DFT (LDA) predicts that GaN (wurtzite), Sc content 16.7% of cation sites ((0001) film at +3% biaxial strain, one quasi-random Ga40Sc8N48 cell) (remark: not checked against measurements) has a lattice constant a of 3.304 Å and a lattice constant c of 5.034 Å.

r²SCAN+rVV10 gives bulk CsCl-type RuAl (stress-free) (remark: not checked against measurements) a lattice constant a of 2.981 Å.

DFT-r2SCAN gives Chevrel LiMo6Se8 a lattice constant a (hexagonal axes) of 9.780 Å and a lattice constant c (hexagonal axes) of 11.372 Å.

DFT-PBEsol predicts that TiPt8 [I4/mmm] has a lattice constant a of 8.3024 Å and a lattice constant c of 3.8902 Å. Experimentally, it has a = 8.312, c = 3.897 Å (diffraction).

DFT (LDA) gives layered hexagonal (held flat) Al0.67Sc0.33N with Ga on 8.33% of the cation sites (clamped to the wurtzite phase's (0001) plane at +1% biaxial strain, one quasi-random Al28Sc16Ga4N48 cell) (remark: not checked against measurements) a lattice constant a of 3.280 Å and a lattice constant c of 4.406 Å.

DFT-PBEsol predicts that Al0.75Sc0.25N in the NaCl (B1) structure containing 8.33% lanthanum on the metal sites (stress-free, one quasi-random Al32Sc12La4N48 cell) (remark: not checked against measurements) has a lattice constant a of 4.321 Å.

DFT-r2SCAN gives polar orthorhombic (space group No. 29) Hf0.5Zr0.5O2 with Sn on 6.25% of cation sites and uncompensated V_O on 3.12% of the O sublattice (stress-free, one quasi-random Hf15Zr15Sn2O62 cell) (remark: not checked against measurements) a lattice constant a of 5.290 Å, a lattice constant b of 5.037 Å and a lattice constant c of 5.096 Å.

r²SCAN+rVV10 gives Al0.67Sc0.33N (wurtzite), Y content 16.7% of cation sites (stress-free, one quasi-random Al24Sc16Y8N48 cell) (remark: not checked against measurements) a lattice constant a of 3.404 Å and a lattice constant c of 5.006 Å.

DFT-PBEsol gives Mg-Hf co-doped wurtzite AlN with 8.33% Mg and 8.33% Hf on the cation sites ((0001) film at -3% biaxial strain, one quasi-random Al40Mg4Hf4N48 cell) (remark: not checked against measurements) a lattice constant a of 3.084 Å and a lattice constant c of 5.117 Å.

DFT-PBEsol predicts that GaN (wurtzite), In content 8.33% of cation sites ((0001) film at -1% biaxial strain, one quasi-random Ga44In4N48 cell) (remark: not checked against measurements) has a lattice constant a of 3.180 Å and a lattice constant c of 5.256 Å.

DFT-r2SCAN predicts that fcc Ir0.75Rh0.25 with random site occupancy has a lattice constant a of 3.834 Å, a mean Ir-Ir bond length of 2.710 Å, a mean Ir-Rh bond length of 2.712 Å and a mean Rh-Rh bond length of 2.716 Å.

DFT (LDA) predicts that wurtzite AlN with Gd on 16.7% of the cation sites ((0001) film at -1% biaxial strain, one quasi-random Al40Gd8N48 cell) (remark: not checked against measurements) has a lattice constant a of 3.176 Å and a lattice constant c of 5.103 Å.

DFT (LDA) predicts that oxygen-deficient Y-doped rutile TiO2 (2 Ti-site Y and 1 O vacancy in 8 f.u.) (lowest arrangement found, (110) film at -2% biaxial strain, space group P1, the ideal rutile cell's axes a ≤ b) (remark: not checked against measurements; for one orientation of the dopants) has a lattice constant a of 4.707 Å, a lattice constant b of 4.735 Å, a lattice constant c of 3.043 Å, a volume per formula unit of 33.56 Å³ and a largest deviation of a cell angle from 90° of 8.3 degrees.

DFT-r2SCAN gives maslovite (BiPtTe) (remark: without dispersion, so weakly bound layers or chains may lie too far apart) a lattice constant a of 6.724 Å.

DFT (LDA) gives HfO2 (polar orthorhombic Pca2₁) doped with Ca on 3.12% of the cation sublattice and charge-balanced by vacancies on 1.56% of O sites ((001) film at -2% biaxial strain, one quasi-random Hf31CaO63 cell) (remark: not checked against measurements) a lattice constant a of 5.082 Å, a lattice constant b of 4.881 Å and a lattice constant c of 5.090 Å.

DFT (LDA) predicts that a NaCl-type SrO–BaO superlattice with (001) orientation (2 and 1 cation planes in turn, stress-free, space group I4/mmm, pseudocubic axes a ≤ b) (remark: not checked against measurements) has a lattice constant a of 5.213 Å, a lattice constant b of 5.213 Å, a lattice constant c of 5.200 Å and a volume per formula unit of 35.32 Å³.

DFT (LDA) predicts that boron-doped zinc blende Al0.75Sc0.25N, 2.08 at.% on the cation sublattice (stress-free, one quasi-random Al35Sc12BN48 cell) (remark: not checked against measurements) has a lattice constant a of 4.442 Å.

DFT-r2SCAN gives AlN (wurtzite), B content 16.7% of cation sites (stress-free, one quasi-random Al40B8N48 cell) (remark: not checked against measurements) a lattice constant a of 3.022 Å and a lattice constant c of 4.849 Å.

DFT (LDA) gives perovskite SrTiO3:Ba (2 Ba_Sr per 8 f.u.) (one quasi-random cell, stress-free, space group Cm, pseudocubic axes a ≤ b ≤ c) (remark: not checked against measurements; its symmetry isn't settled) a lattice constant a of 3.876 Å, a lattice constant b of 3.880 Å, a lattice constant c of 3.880 Å, a volume per formula unit of 58.36 Å³ and a mean bond angle at the anions that join octahedra of 176.9 degrees.

r²SCAN+rVV10 gives layered hexagonal (held flat) GaN with Zn on 12.5% of the cation sites and Mo on 4.17% of the cation sites (stress-free, one quasi-random Ga40Zn6Mo2N48 cell) (remark: not checked against measurements) a lattice constant a of 3.315 Å and a lattice constant c of 4.732 Å.

DFT-r2SCAN gives Al0.67Sc0.33N (wurtzite), B content 8.33% of cation sites ((0001) film at -1% biaxial strain, one quasi-random Al28Sc16B4N48 cell) (remark: not checked against measurements) a lattice constant a of 3.215 Å and a lattice constant c of 5.000 Å.

DFT (LDA) gives oxygen-deficient Al-doped rutile TiO2 (2 Ti-site Al and 1 O vacancy in 8 f.u.) (lowest arrangement found, (101) film strained 50% of the way to the lattice of MoO2, space group P1, the ideal rutile cell's axes) (remark: not checked against measurements) a lattice constant a of 4.529 Å, a lattice constant b of 4.660 Å, a lattice constant c of 2.907 Å, a volume per formula unit of 30.64 Å³ and a largest deviation of a cell angle from 90° of 1.9 degrees.

DFT-PBEsol gives polar orthorhombic (Pca21) ZrO2 with Ge on 6.25% of the cation sites ((001) film at +2% biaxial strain, one quasi-random Zr30Ge2O64 cell) (remark: not checked against measurements) a lattice constant a of 5.385 Å, a lattice constant b of 5.133 Å and a lattice constant c of 4.999 Å.

DFT (LDA) predicts that the noncentrosymmetric orthorhombic Pca2₁ polymorph of ZrO2 ((101) film at -3% biaxial strain) (remark: not checked against measurements) has a lattice constant a of 5.218 Å, a lattice constant b of 4.866 Å and a lattice constant c of 5.020 Å.